{"compound": "PbVO2", "space_group": "R-3m, rhombohedral", "system": "+1% uniaxial strain along [11-20]", "method": "r2SCAN", "remark": "doubtful: the cells may be in different spin or electronic states, so their differences needn't come from the stated change; without LO-TO splitting", "highest-frequency Γ mode without LO–TO splitting [cm-1]": 539}
{"compound": "AlGaPSb", "space_group": "Pmc2_1, orthorhombic", "system": "on the lattice of GaAlAsSb", "method": "r2SCAN", "remark": "without LO-TO splitting", "highest-frequency Γ mode without LO–TO splitting [cm-1]": 398}
{"compound": "GaZn2HgBa", "space_group": "Imm2, orthorhombic", "system": "at 2 GPa", "method": "MACE-MPA-0 (machine-learned potential)", "remark": "without LO-TO splitting", "highest-frequency Γ mode without LO–TO splitting [cm-1]": 147}
{"compound": "Cd2Sc", "space_group": "P6/mmm, hexagonal", "method": "PET-OMAD-S (machine-learned potential)", "remark": "without LO-TO splitting", "highest-frequency Γ mode without LO–TO splitting [cm-1]": 174}
{"compound": "In6N2P2SbAs", "space_group": "P1, triclinic", "method": "MACE-MPA-0 (machine-learned potential)", "remark": "without LO-TO splitting", "highest-frequency Γ mode without LO–TO splitting [cm-1]": 462}
{"compound": "BiSAt", "space_group": "P2_1/m, monoclinic", "system": "+3% uniaxial strain along [100]", "method": "PET-MAD-S 1.6+D3(BJ) (machine-learned potential)", "remark": "without LO-TO splitting", "highest-frequency Γ mode without LO–TO splitting [cm-1]": 249}
{"compound": "Mg2LaAs2", "space_group": "P-3m1", "method": "AM05", "remark": "without LO-TO splitting", "highest-frequency Γ mode without LO–TO splitting [cm-1]": 274}
{"compound": "AgCsO2", "space_group": "C2/c, monoclinic", "method": "LDA", "remark": "without LO-TO splitting", "highest-frequency Γ mode without LO–TO splitting [cm-1]": 598}
{"compound": "gamma-InSe", "space_group": "R3m", "system": "-2% uniaxial strain along [1-100]", "measured": "unstrained InSe (gamma (layered), R3m): highest zone-centre phonon 227 cm⁻¹ (Raman)", "method": "rVV10", "remark": "without LO-TO splitting", "highest-frequency Γ mode without LO–TO splitting [cm-1]": 214}
{"compound": "hexagonal boron nitride", "system": "+0.75% uniaxial strain along [1-100]", "measured": "unstrained BN (hexagonal, AA' stacking, P63/mmc): highest zone-centre phonon 1366 cm⁻¹ (Raman spectroscopy)", "method": "GFN1-xTB (tight binding)", "remark": "without LO-TO splitting", "highest-frequency Γ mode without LO–TO splitting [cm-1]": 1244}
{"compound": "vacancy-ordered double perovskite rubidium hexachloroplatinate(IV)", "method": "r2SCAN", "remark": "without LO-TO splitting", "highest-frequency Γ mode without LO–TO splitting [cm-1]": 339}
{"compound": "Ti3WIr2", "space_group": "P4/mmm", "method": "PBEsol", "remark": "without LO-TO splitting", "highest-frequency Γ mode without LO–TO splitting [cm-1]": 302}